A sheet of In3SbTe6 (on the lattice of Bi3SbTe6) was studied in HSE06 (remark: doubtful), where its electron affinity equals 4.75 eV. Within PET-OMat-S (machine-learned potential), HfZn2Al [P4/mmm] is found to have a volume of 16.5 Å³/atom. Within PBE+D3(BJ), SbVSe4 [P-6m2] is found to have an energy of formation of -0.26 eV/atom. As measured, CoGe (P213) has a = 4.631 Å (cubic B20 (FeSi type), powder, earlier published value). As measured, CoGe (Ni3Sn4 type, C2/m) has a density of 8.24 g/cm³ (pycnometric). B20 CoGe [P213] was studied in PBEsol, where its lattice constant a equals 4.575 Å, its density equals 9.123 g/cm³, its mean distance to the nearest neighbour equals 2.365 Å, its shortest distance from Ge to its first shell of neighbours equals 2.365 Å and its longest distance from Ge to its first shell of neighbours equals 2.838 Å. Au<sub>8</sub>O<sub>3</sub>S [P-42m] (+0.8% biaxial strain in the (001) plane) was studied in PBEsol, where its strain normal to the (001) plane equals -1.472 %. CoMnNiPd [Pmm2] (+4.5% biaxial strain in the (001) plane) was studied in PBEsol, where its longest distance from Mn to its first shell of neighbours equals 2.754 Å and its strain normal to the (001) plane equals -2.577 %. Within PBEsol, SiGe [P3m1] (+0.8% biaxial strain in the (0001) plane) is found to have a volume of 21.7 Å³/atom. In experiments on unstrained O3SiZn (C2/c), the volume is 11.05 Å³/atom (diffraction). Within PBE, O<sub>3</sub>SiZn [C2/m] (+3% uniaxial strain along [010]) is found to have a volume of 10.0 Å³/atom. NbO<sub>8</sub>Ti<sub>2</sub>V [Cm] was studied in PET-OMat-S+D3(BJ) (machine-learned potential), where its lowest optical phonon at the zone centre (negative if imaginary) equals 106.2 cm⁻¹. Within PBEsol, AlGaInO<sub>6</sub>Sc [R3] (+1.5% uniaxial strain along [0001]) is found to have a volume of 10.7 Å³/atom. AlAs<sub>2</sub>Sc [P3m1] was studied in LDA, where its mean electron mass equals 0.70 m_e. Al<sub>2</sub>LuO<sub>6</sub>Y [P-3m1] (-1% biaxial strain in the (10-10) plane) was studied in r2SCAN, where its computed smallest direct gap equals 4.682 eV. Within PBE+U, Co<sub>2</sub>NiO<sub>4</sub> [Imma] is found to have a volume of 9.9 Å³/atom. Within PBEsol, InN<sub>3</sub>Sc<sub>2</sub> [P3m1] (on the lattice of InGa2N3) is found to have a mean distance to the nearest neighbour of 2.008 Å and a mean distance from the Sc site to its 4 nearest neighbours of 2.004 Å. Ge<sub>3</sub>Se<sub>4</sub>Sn [C2/m] was studied in PBE (remark: doubtful: it includes the strain energy of another functional's geometry), where its energy of formation equals -0.26 eV/atom. Within WC, AsCePd [P6<sub>3</sub>/mmc] is found to have a net moment of 0.33 μB/atom. Within PBEsol, Al<sub>2</sub>Si<sub>2</sub>Y [P-3m1] (at 6 GPa) (remark: without LO-TO splitting) is found to have a top optical phonon of 415 cm-1. CdCu<sub>4</sub>O<sub>5</sub> [I-4m2] was studied in PBEsol, where its energy of formation equals -0.56 eV/atom. Measurements on CdS (P63mc) find a volume of 25.12 Å³/atom (diffraction). Within PBE, wurtzite CdS [P63mc] is found to have a volume of 26.3 Å³/atom. Within PBEsol, NbO<sub>8</sub>Ti<sub>3</sub> [P2/m] is found to have a lattice constant a of 4.657 Å, a lattice constant b of 2.954 Å, a lattice constant c of 9.322 Å, a density of 4.720 g/cm³, a mean distance to the nearest neighbour of 1.964 Å and a β of the conventional cell of 90.56 °. NaNbO<sub>6</sub>Sb<sub>2</sub> [P4mm] (at 4 GPa) was studied in optB86b-vdW, where its hole mass (harmonic mean over directions) equals 1.011 m_e. Within MS2, rock-salt NZr [Fm-3m] is found to have a density of states within about 0.2 eV of the Fermi level of 0.323 states/eV per atom and a mean Fermi velocity of 10.44 10⁵ m/s. Within PBE, CoCuPSb [P3m1] (+2% biaxial strain in the (11-20) plane) is found to have a density of states within about 0.2 eV of the Fermi level of 0.542 states/eV per atom, a mean Fermi velocity of 4.948 10⁵ m/s, an energy relative to the unstrained cell of 4.987 meV/atom and a mean in-plane stress, positive in tension of 2.550 GPa. Al<sub>2</sub>InN<sub>5</sub>Sc<sub>2</sub> [Immm] (+3% uniaxial strain along [100]) was studied in PBE, where its hole mass (harmonic mean over directions) equals 0.585 m_e. CdPbSeTe [R3m] was studied in r2SCAN, where its lowest optical phonon at the zone centre (negative if imaginary) equals 44.98 cm⁻¹. When unstrained Nb3Si (Cu3Au type, Pm-3m) is measured, the band gap is 0 eV (a metal, no gap). Within r2SCAN, L12 Nb<sub>3</sub>Si (on the lattice of Nb3Ge) is found to have a computed band gap of 0.00 eV. Within PBEsol, PtCuSn2 [P-3m1] (+0.8% biaxial strain in the (0001) plane) is found to have a volume of 19.4 Å³/atom. orthorhombic BaCaRu2O6 [#38] was studied in PBE, where its energy of formation equals -1.75 eV/atom. Within PBE, WP [I41md] is found to have a density of states within about 0.2 eV of the Fermi level of 0.528 states/eV per atom, a mean Fermi velocity of 4.821 10⁵ m/s, a shear modulus (Hill average) of 120.8 GPa, a Young's modulus (Hill average) of 310.6 GPa, an elastic constant C11 of 410.4 GPa and an elastic constant C12 of 183.2 GPa. Within PBEsol, MgO<sub>2</sub>Zn [R3m] (-2.4% biaxial strain in the (0001) plane) is found to have a static permittivity of 7.2. Within PBE0@PBE, Al<sub>4</sub>GaP<sub>5</sub> [Cm] is found to have a computed band gap of 2.89 eV. GeSiO4 [I41md] (-0.5% biaxial strain in the (001) plane) was studied in PBEsol, where its energy relative to the unstrained cell equals 0.722 meV/atom and its mean in-plane stress, positive in tension equals -2.224 GPa.